Computed values

At the PET-OMat-S (machine-learned potential) level, Ge3HfSn2S9 (#65) shows a volume of 26.0 Å³/atom.

According to DFT-PBE, hcp Hf has a density of states within about 0.2 eV of the Fermi level of 0.794 states/eV per atom, a mean Fermi velocity of 3.986 10⁵ m/s, a Drude plasma energy (mean over directions) of 4.164 eV, a Drude plasma energy (in the basal plane) of 4.091 eV, a Drude plasma energy (along c) of 4.307 eV and a resistivity times mean free path, ρλ (mean over directions) of 13.83 10⁻¹⁶ Ω m².

According to DFT (LDA), cuprite (Cu2O) (uniaxial strain ε = +2% along [110]) has an electron effective mass of 1.01 m_e. In experiments on unstrained Cu2O (cuprite, Pn-3m), the electron mass is 0.98 m_e (cyclotron resonance).

According to DFT-PBEsol, IrCoSi2 (Pmn21) (remark: doubtful: it includes the strain energy of another functional's geometry) has a formation energy of -0.64 eV/atom.

According to DFT (LDA), NaBiF6 (Fm-3m) (remark: doubtful) has a hole mass (harmonic mean over directions) of 4.071 m_e.

According to SCAN, Cr2AlB2 MAB phase (remark: doubtful: it includes the strain energy of another functional's geometry) has a formation energy of -0.45 eV/atom.

According to DFT-PBE, InAlO3 (R3c) (remark: without LO-TO splitting) has a highest zone-center phonon of 661 cm-1.

At the DFT (r2SCAN) level, In4Ga2P3As3 (Cm) shows a lattice constant a of 13.74 Å, a lattice constant b of 4.131 Å, a lattice constant c of 11.74 Å, a density of 5.054 g/cm³, a mean distance to the nearest neighbour of 2.461 Å and a β of the conventional cell of 115.3 °.

At the rev-vdW-DF2 level, CsOs2O6 (Fd-3m) shows a density of states within about 0.4 eV of the Fermi level of 0.604 states/eV per atom.

At the DFT (r2SCAN) level, Cd3STe2 (#119) ((100)-plane biaxial strain: +2%, cell clamped out of plane) shows an energy relative to the unstrained cell of 7.003 meV/atom and a mean in-plane stress, positive in tension of 1.907 GPa.

At the DFT (LDA) level, α-Ge3N4 ((0001) biaxial strain, ε = +1%) shows a static dielectric constant of 9.7. In the lab, Ge3N4 (amorphous) shows a static permittivity of 8 (film, vapor deposited, average over growth temperatures).

According to PET-OMat-S (machine-learned potential), CoPdCuIn (#216) has an elastic constant C11 of 119.3 GPa, an elastic constant C12 of 126.2 GPa and an elastic constant C44 of 79.17 GPa.

At the DFT (r2SCAN) level, WMoC2 (Pmm2) (-0.8% uniaxial strain along [010]) shows a volume of 10.4 Å³/atom.

According to SevenNet-0 (machine-learned potential), KBiTi2O6 (#225) has a volume of 12.1 Å³/atom.

At the DFT (r2SCAN) level, D023 ZrAl3 (#139) ((001) biaxial strain, ε = -1%) shows a density of states within about 0.2 eV of the Fermi level of 0.243 states/eV per atom, an energy relative to the unstrained cell of 2.922 meV/atom and a mean in-plane stress, positive in tension of -2.861 GPa.

According to DFT-PBE, AgCuS (Pnma) (+1.5% uniaxial strain along [010], other dimensions held) has a mean distance to the nearest neighbour of 2.338 Å, a shortest distance from Cu to its first shell of neighbours of 2.272 Å and a longest distance from Cu to its first shell of neighbours of 2.356 Å.